DFT results

When TaW2N3 (space group P4/mmm) is calculated with MACE-MPA-0 (machine-learned potential), the V/N is 12.1 A^3/atom.
We ran r²SCAN+D3(BJ)-ATM on Ag2Ba2SeTeF2 (space group P4mm, No. 99) and found that its V/N is 23.4 A^3/atom.
When CdZnSn2As4 (space group I-4) (at 6 GPa) is calculated with DFT-r2SCAN, the V/N is 24.6 A^3/atom.
When Nb4V2Mo3 (space group P-3m1) is calculated with DFT (LDA), the average DOS within approximately ±0.2 eV of the Fermi level is 0.984 states/eV per atom.
We ran DFT-r2SCAN on ZnAuNd2Si2 (space group P-6m2, No. 187) (pressurized to 2 GPa) and found that its average DOS within approximately ±0.2 eV of the Fermi level is 1.567 states/eV per atom, its spin polarization near EF is 93.07 % and its maximum atom-resolved spin moment is 3.098 μB.
We ran TM on WVTi2N2 (space group P4mm, No. 99) and found that its average DOS within approximately ±0.2 eV of the Fermi level is 0.650 states/eV per atom.
As measured, unstrained CdP2 (Pna21) has a volume of 23.07 Å³/atom (diffraction). We ran PET-OMat-S+D3(BJ) (machine-learned potential) on orthorhombic cadmium diphosphide (-1.5% axial strain in the [010] direction) and found that its V/N is 22.8 A^3/atom.
When TiF4 (space group Fdd2) is calculated with DFT-r2SCAN, the static dielectric constant κ is 10.1.
When Al2InP2Sb (space group Imm2, No. 44) is calculated with PET-OMat-S+D3(BJ) (machine-learned potential), the E_form is -0.28 eV atom⁻¹.
We ran DFT-HSE06 on bismuth(III) arsenate (space group I4_1/a, No. 88) (-1% biaxial strain parallel to (110)) and found that its calculated bandgap is 4.35 eV.
When RbNaCdTe2 (space group I-4m2) is calculated with DFT-PBEsol, the E_form is -0.77 eV atom⁻¹.
When MoTaSi (space group Ima2, No. 46) is calculated with DFT-PBEsol, the vL (polycrystal) is 5.961 km/s, the transverse elastic wave velocity in the polycrystal is 3.259 km/s and the Debye temperature derived from elastic moduli is 438.3 K.